DFT results

[r²SCAN] trigonal Ba2MnO3 [P-3m1], P = 8 GPa: volume = 16.0 Å3/atom; vs lab value: Ba2MnO3 (Cc) at ambient pressure: volume = 17.88 Å³/atom (diffraction)
[PBEsol] tetragonal CdPt2Sc [P4/mmm], P = 10 GPa: volume = 16.1 Å3/atom
[GFN1-xTB (tight binding)] tetragonal As4BiIn8P2Sb [I-42m]: volume = 29.9 Å3/atom
[HSE06+D3] monoclinic C10H5F5Fe [P2_1/m]: volume = 10.9 Å3/atom; vs lab value: volume = 10.81 Å³/atom (100 K, diffraction)
[HSE06] rhombohedral IrLiO6Si2 [R3]: volume = 8.5 Å3/atom
[HSE06+D3] tetragonal carbon dioxide [P4_2/mnm], P = 1 GPa: volume = 13.7 Å3/atom; vs lab value: CO2 (Pa-3) at ambient pressure: volume = 14.82 Å³/atom (150 K, diffraction)
[LDA] tetragonal CaMgSb [I4/mmm]: volume = 25.3 Å3/atom
[HSE06] hexagonal GeNi7 [P-6m2], (0001) biaxial strain, ε = +1.2%: volume = 11.8 Å3/atom
[SG4] tetragonal Ca2Ni2O5 [P4/mmm], (110) biaxial strain, ε = +1.2%: volume = 11.2 Å3/atom
[r²SCAN] cubic CoCsO2 [Fd-3m]: volume = 19.0 Å3/atom
[rMS-RPBEl] Nb2MoRu4Ag [P4/mmm], -1% biaxial strain in the (001) plane: volume = 15.3 Å3/atom
[HSE06] Ca2Nb2SnGe [Cmcm], +0.5% uniaxial strain along [010]: volume = 23.6 Å3/atom